Task: estimate the PBE0@PBE result for tantalum pentoxide (Ta2O5) (Pmmn) (uniaxially strained by -1.5% along [001]).
Answer: calculated band gap 4.65 eV
As measured, unstrained Ta2O5 (phase not stated) has a band gap of 3.9 eV.

Q: What does PBE+D3(BJ) give for MgSnO2I2 (Pmm2) (lattice fixed to that of MgGeO2I2)?
A: The calculated band gap is 0.00 eV.

Task: estimate the GGA-PBEsol result for Na2AgI3 (P-3m1) (ε_biax = +1.6% in the (0001) plane, all other strains zero).
Answer: ⟨d_NN⟩ 3.130 Å, minimum first-shell coordination distance d_min of I 3.049 Å and largest I–ligand distance in the first coordination shell 3.232 Å

Q: What does PET-OMat-S (machine-learned potential) give for ScAlSb2 (P3m1)?
A: The volume per atom is 33.1 Å³ per atom.

Q: What does GGA-PBEsol give for NbCo (Pm-3m)?
A: The theoretical density is 8.973 g/cm³, the ⟨d_NN⟩ is 2.633 Å, the a is 3.040 Å and the Nb-site bond length averaged over the 8 nearest neighbours is 2.633 Å.

Q: What does GGA-PBEsol give for BaCoPtAs2 (I-4m2) (remark: not the ground state)?
A: The net spin moment is 0.23 μB/atom.

Q: What does r2SCAN meta-GGA give for Rb2VNbO6 (Fm-3m)?
A: The formation energy is -2.46 eV per atom.

Q: What does GGA-PBEsol give for LiAlSn2O6 (Pmm2)?
A: The calculated band gap is 0.00 eV.

Task: estimate the PET-MAD-S 1.6 (machine-learned potential) result for Ru3Cu2NiAl6 (Cmmm).
Answer: volume per atom 12.9 Å³ per atom

Q: What does GGA-PBE give for Dy2FeSbAs (Cmcm)?
A: The formation energy is -0.83 eV per atom.

Q: What does GGA-PBE give for cubic cesium antimonide (+2.4% (110) biaxial strain)?
A: The E(ε) − E(0) is 3.300 meV atom⁻¹ and the average in-plane stress (tensile positive) is 0.422 GPa.

Q: What does GGA-PBE give for indium phosphide (InP) (R-3m)?
A: The volume per atom is 26.7 Å³ per atom.
In the lab, InP (F-43m) shows a volume of 25.03 Å³/atom (diffraction).